First-principles data

Zr(SCN)2S (space group C2/m) by r2SCAN, of the electrons alone, at long wavelengths => optical anisotropy Δn 0.769, refractive index n 2.364
RbAsF6 (space group R-3), start: r²SCAN by G₀W₀@r2SCAN => lowest direct r2SCAN+G0W0 bandgap 11.33 eV, difference between the direct and fundamental band gaps (G0W0 from r2SCAN) 0.00 eV
HfPt$_6$Ti (space group #123) by PBEsol, Reuss's bound at 300 K => B$_R$ (300 K, PBEsol) 252.4 GPa
Li3SmSb2 (space group P-3m1) by r2SCAN meta-GGA => crystal density 5.23 g/cm3, formation energy with respect to competing phases -19 meV atom⁻¹, N(E$_F$) 0.01 per eV per atom
CrO$_3$ (space group #40) by the Bethe-Salpeter equation (on r2SCAN's bands) => total oscillator strength density of the lowest-lying bright exciton 0.18 per nm³, exciton singlet–triplet splitting 529.0 meV, BSE binding energy of the lowest singlet exciton 1.666 eV, splitting between the lowest singlet and the lowest bright exciton 0.000 meV
orthorhombic BaCaSn$_2$O$_6$ (space group Pmc2$_1$) by HSE06 hybrid DFT => heat of formation -2.2 eV per atom
AgMo6S8 (space group R-3) by r2SCAN meta-GGA => transport spin polarization (negative if minority spins dominate) 0.0 %, lowest Drude plasma frequency in any crystal direction 1.62 eV, free-carrier plasma frequency along the direction where it is highest 1.94 eV, resistivity × mean free path (ρλ) 35.3 10⁻¹⁶ Ω m², ρλ along the best axis 29.7 10⁻¹⁶ Ω m², ρ$_{0λ}$ along the worst transport axis 38.8 10⁻¹⁶ Ω m²
As$_2$I$_2$Sb$_2$Se$_5$ (space group #5) by r2SCAN+rVV10 => crystal density 5.25 g/cm3, formation energy with respect to competing phases 35 meV atom⁻¹, cohesive energy E$_c$ 2.78 eV per atom
FeSbTa (space group #62) by HSE06 hybrid DFT => calculated band gap 0.0 eV [experiment: FeSbTa (F-43m): band gap = 0.53 eV (room-temperature FTIR reflectance)]
AgH$_2$Li$_3$ (space group #164) by vdW-DF3-opt2 => volume per atom 11 Å³ per atom
NiAs-type MgS (space group P63/mmc) by r2SCAN meta-GGA => volume per atom 18 Å³ per atom [experiment: MgS (Fm-3m): volume = 17.61 Å³/atom (diffraction)]
Al$_2$RhRu (space group #225) by r2SCAN meta-GGA => electron-phonon resistivity at 300 K 3 μΩ cm
AlNaS$_2$ (space group #166) by r2SCAN meta-GGA => volume per atom 18 Å³ per atom
Po$_6$Rb$_2$Tl (space group #123) by r2SCAN+rVV10, from the optical spectrum => plasma frequency ω$_p$ of the free electrons 6.65 eV
Sb$_4$Zr$_5$ (space group #193) by r2SCAN meta-GGA => net spin moment 0.0 μ_B/atom
CuGa2Te3I (space group Cm) by HSE06 hybrid DFT => calculated band gap 1.3 eV
Bi2GeO5 (space group Cmc21) by r2SCAN meta-GGA => calculated band gap 3.0 eV [experiment: Bi2GeO5 (orthorhombic, Cmc21): optical gap = 3.35 eV (powder, nanostructure, from absorption edge near 370 nm, nanosheet microflowers, UV-vis diffuse reflectance)]
Ca$_2$NNa (space group #166) by r2SCAN meta-GGA => crystal density 1.80 g/cm3, cohesive energy E$_c$ 3.17 eV per atom, N(E$_F$) 0.311 per eV per atom
neighborite (F$_3$MgNa) by r2SCAN meta-GGA => crystal density 3.12 g/cm3, formation energy with respect to competing phases -24 meV atom⁻¹, cohesive energy E$_c$ 4.60 eV per atom [experiment: density = 3.058 g/cm³ (neighborite, X-ray density)]
Cs$_3$F$_6$La (space group #148) by PBEsol, harmonic => lowest Γ-point optical phonon frequency (PBEsol, negative if imaginary) 48 cm^-1, highest Γ-point phonon frequency without LO-TO splitting (PBEsol) 423 cm^-1, lowest cell-doubling zone-boundary phonon frequency from PBEsol (imaginary frequencies given as negative) 16 cm^-1, most negative imaginary-mode wavenumber calculated with the PBEsol functional (0 if none) 0 cm^-1, PBEsol highest phonon frequency ω$_{max}$ 423 cm^-1, PBEsol mean phonon frequency ⟨ω⟩ 140 cm^-1
CdTb$_2$Tl$_3$ (space group #65) by r2SCAN meta-GGA => heat of formation -0.4 eV per atom
CaNiSi$_2$Zn (space group #119) by r2SCAN meta-GGA => volume per atom 16 Å³ per atom
Sc$_5$Si$_3$ (space group #193) by r2SCAN meta-GGA => heat of formation -0.8 eV per atom [experiment: formation enthalpy = -719.1 kJ/mol (solute-solvent drop calorimetry at 1473 K)]
CsNb3O8 (space group Cmcm) by r2SCAN+rVV10 => heat of formation -2.9 eV per atom